{"formula": "Nb3VSe8", "sg": "P-6m2", "xc": "DFT-LDA", "electronic density of states near the Fermi level (within about 0.4 eV) [states/eV per atom]": 0.719, "spin polarization near E_F [%]": -2.73, "largest local magnetic moment (spin contribution) [μ_B]": 0.465}
{"formula": "Ti2CrIr2CuGa2", "sg": "P-4m2", "case": "P-4m2 order with 100% unlike pairs", "xc": "r²SCAN", "electronic density of states near the Fermi level (within about 0.4 eV) [states/eV per atom]": 0.456, "spin polarization near E_F [%]": -7.50, "largest local magnetic moment (spin contribution) [μ_B]": 2.591}
{"formula": "orthorhombic CoNi₇B₄", "sg": "Amm2, #38", "xc": "v2-sregTM", "electronic density of states near the Fermi level (within about 0.4 eV) [states/eV per atom]": 0.669, "spin polarization near E_F [%]": -9.04, "largest local magnetic moment (spin contribution) [μ_B]": 0.888}
{"formula": "ferberite (FeWO₄)", "sg": "P2/c, #13", "case": "(001) in-plane biaxial strain of +2.25%", "xc": "GGA-PBEsol", "electronic density of states near the Fermi level (within about 0.4 eV) [states/eV per atom]": 0.468, "spin polarization near E_F [%]": -99.86, "largest local magnetic moment (spin contribution) [μ_B]": 3.554, "strain energy [meV atom⁻¹]": 8.080, "direction-averaged in-plane stress σ_ip (positive for tension) [GPa]": 5.571, "experiment": "FeWO4 (P2/c): ordered moment = 4.75 μB (for Fe, at 30 K, by neutron diffraction, on a powder)"}
{"formula": "trigonal HfPt₃Se₆Te₂", "sg": "P3m1, #156", "xc": "rev-vdW-DF2", "electronic density of states near the Fermi level (within about 0.4 eV) [states/eV per atom]": 0.314}
{"formula": "tetragonal CrNi₂Al₃", "sg": "P4/mmm, #123", "case": "(001) in-plane biaxial strain of +1%", "xc": "BEEF-vdW", "remark": "not the ground state", "electronic density of states near the Fermi level (within about 0.4 eV) [states/eV per atom]": 0.584, "largest local magnetic moment (spin contribution) [μ_B]": 2.136}
{"formula": "orthorhombic MnAu₅", "sg": "Amm2, #38", "xc": "r²SCAN", "electronic density of states near the Fermi level (within about 0.4 eV) [states/eV per atom]": 0.320, "largest local magnetic moment (spin contribution) [μ_B]": 4.458}
{"formula": "Y2Pt4PbGa", "sg": "P-3m1", "xc": "GGA-PBEsol", "electronic density of states near the Fermi level (within about 0.4 eV) [states/eV per atom]": 0.473}